Simulation summary

crystal & symmetry & theory & result & observed \\
\hline
Ge7 S3 Se4 & No. 160 & PET-OMAD-S (machine-learned potential) & shear modulus (Hill average) 27.32 GPa; Young's modulus (Hill average) 68.48 GPa; elastic constant C11 100.2 GPa; elastic constant C12 28.78 GPa; elastic constant C13 34.98 GPa; elastic constant C33 46.19 GPa & - \\
H6 In1 Ru1 Tl1 & No. 149 & HSE & electron effective mass 0.52 electron masses & - \\
Be1 Hg1 Mg2 S4 & No. 160 & r²SCAN & computed smallest direct gap 1.740 eV & - \\
F1 Li1 & No. 194 & HSE & volume 9.4 Å³ per atom & F1 Li1 (Fm-3m): volume = 8.17 Å³/atom (diffraction) \\
Pt3PdSi2 & C222 & r²SCAN & elastic Debye temperature 300.4 K & - \\
Al1 As2 B2 P1 & No. 44 & SCAN & electron effective mass 0.36 electron masses & - \\
Ta3AlC & Cmcm & r²SCAN & lowest optical phonon at the zone centre (negative if imaginary) 91.40 cm⁻¹ & - \\
Mo1 Ru5 Si4 & No. 123 & GGA-PBEsol & volume 12.7 Å³ per atom & - \\